Calculated properties

PBEsol run on orthorhombic B3P2As in Imm2, orthorhombic finished: volume = 12 Å³ per atom
rev-vdW-DF2 run on Sn2SbTaO6 in Amm2 finished: volume = 17 Å³ per atom
PET-OMat-S+D3(BJ) (machine-learned potential) run on delafossite CuInO2 in R-3m finished: volume = 14 Å³ per atom; vs measured: volume 13.60 Å³/atom (diffraction)
SevenNet-0 (machine-learned potential) run on scheelite-type NaO4I in I4_1/a, tetragonal finished: volume = 15 Å³ per atom; vs measured: volume 14.18 Å³/atom (diffraction)
PBEsol run on cubic Si3NbSe8 in Pm-3m, cubic, at 4.5 GPa finished: volume = 19 Å³ per atom
PET-OMat-S (machine-learned potential) run on AlB2-type YB2, +2.4% biaxial strain in the (0001) plane finished: volume = 13 Å³ per atom; vs measured: unstrained YB2 (P6/mmm): volume 12.12 Å³/atom (diffraction)
PET-OMat-S (machine-learned potential) run on orthorhombic TaMo in Cmmm, orthorhombic finished: volume = 17 Å³ per atom
PBEsol run on rhombohedral ordered Sb1.5P0.5As2Ga in R3m, rhombohedral (remark: doubtful: the cells may differ in a second way, such as a distortion that only some of them made, so their differences needn't come from the stated change) finished: volume = 24 Å³ per atom